DFT results

Task: estimate the r2SCAN+SOC result for Sb_Ge in Si4C3Ge (space group Amm2) (1 out of 4) (remark: doubtful: it includes the strain energy of another functional's geometry).
Answer: energy of substitution 2.0 eV

Task: estimate the WC result for V_Ta^× (site 4 of 4) in Ta4C3 (space group R3m) (28-site supercell).
Answer: D(E) averaged from about 0.4 eV below to about 0.4 eV above EF 0.385 states/eV per atom

Q: What does MACE-MPA-0 (machine-learned potential) give for Ta_Nb^× in TaNbWC3 (space group I4mm) (relative to the pure elements, supercell of 30 atoms)?
A: The formation energy is -0.2 eV.

Q: What does MACE-MPA-0+D3(BJ) (machine-learned potential) give for Na2BaMgP2O8 (space group P-3)?
A: The average volume per atom is 12 Å^3/atom.
As measured, it has a volume of 12.17 Å³/atom (diffraction).